First-principles data

| Crystal | Symmetry | Theory | Calculated E_gap [eV] | measured |
|---|---|---|---|---|
| K5TlS3 | Imm2 | DFT-HSE06 | 2.8 | - |
| Ba2MnFeO6 | R-3m | PBE+U | 0.9 | - |
| AlAsO4 | C2221 | DFT-HSE06 | 6.2 | - |
| K5Ag3O4 | Fmm2 | DFT-r2SCAN | 1.9 | - |
| h-BN | P63/mmc | DFT-HSE06 | 5.5 | band gap = 5.8 eV (hexagonal, direct) |
| Na4Ag3Cl7 | I4/mmm | DFT-HSE06 | 3.1 | - |
| Zr2Al3C4 | P3m1 | DFT-r2SCAN | 0.0 | - |
| SrIBr | Pbcm | DFT-HSE06 | 4.8 | SrIBr (Pnma): optical gap = 5.7 eV (78 K) |